Within DFT (r2SCAN), hexagonal CsLiO4Y2 (P6_3/mmc) is found to have a volume of 16.8 Å³/atom.
rock-salt silver chloride was studied in DFT (r2SCAN), where its volume equals 21.3 Å³/atom. In the lab, it shows a volume of 21.33 Å³/atom (diffraction).
Within DFT (r2SCAN), cubic Sn3Y4 (I-43d) is found to have a volume of 28.7 Å³/atom.
cubic O7Pt2Tl2 (Fd-3m) was studied in r²SCAN+rVV10, where its volume equals 11.9 Å³/atom.
monoclinic Cl6MgPb (C2) was studied in r²SCAN+rVV10, where its volume equals 26.1 Å³/atom.
Within DFT (r2SCAN), monoclinic B2C2LaTh (P2_1/m) is found to have a volume of 16.0 Å³/atom.
Within r²SCAN+rVV10, YFeRhSi2 (I-4m2) is found to have a volume of 15.4 Å³/atom.
Hf3PtGa5 (P-62m) was studied in DFT (r2SCAN), where its volume equals 17.0 Å³/atom.
PdSeO4 (C2/c) was studied in DFT (r2SCAN), where its volume equals 15.4 Å³/atom.
Within DFT (r2SCAN), orthorhombic LiP9SiZn5 (Pnma) is found to have a volume of 18.3 Å³/atom.
tetragonal Ir12Lu11Sr (P4/mmm) was studied in DFT (r2SCAN), where its volume equals 18.9 Å³/atom.
Rb4TiO4 (P-1) was studied in DFT (r2SCAN), where its volume equals 21.4 Å³/atom.
Within DFT (PBE), hexagonal BaSiZn (P6_3/mmc) is found to have a volume of 27.1 Å³/atom. In the lab, it shows a volume of 26.90 Å³/atom (diffraction).
tetragonal PbSnTe2 (P4/mmm) was studied in r²SCAN+rVV10, where its volume equals 33.0 Å³/atom.
Within r²SCAN+rVV10, hexagonal AsBaLi (P-6m2) is found to have a volume of 26.8 Å³/atom.
monoclinic CuFeInO4 (Cm) was studied in r²SCAN+U, where its volume equals 11.7 Å³/atom.
Within r²SCAN+rVV10, cubic CaLaNi4 (F-43m) is found to have a volume of 15.4 Å³/atom.
Within DFT (PBE), zeta′-Au5Sn is found to have a volume of 18.9 Å³/atom. Experiment gives Au5Sn (R32) a volume of 17.88 Å³/atom (diffraction).
Within DFT (r2SCAN), Rb3MoO4(OH) (C2) is found to have a volume of 18.9 Å³/atom.
cubic Cs2O3Pb2 (I2_13) was studied in DFT (r2SCAN), where its volume equals 27.1 Å³/atom.
Within DFT (r2SCAN), cubic CoGaY2 (Fm-3m) is found to have a volume of 21.5 Å³/atom.
Within r²SCAN+rVV10, K2PtAs2 (Cmcm) is found to have a volume of 27.3 Å³/atom.
Within DFT (r2SCAN), monoclinic Cl4ErNa (P2/c) is found to have a volume of 26.9 Å³/atom.
Within DFT (PBEsol), tetragonal KNa2O4V (I-42m) is found to have a volume of 14.9 Å³/atom.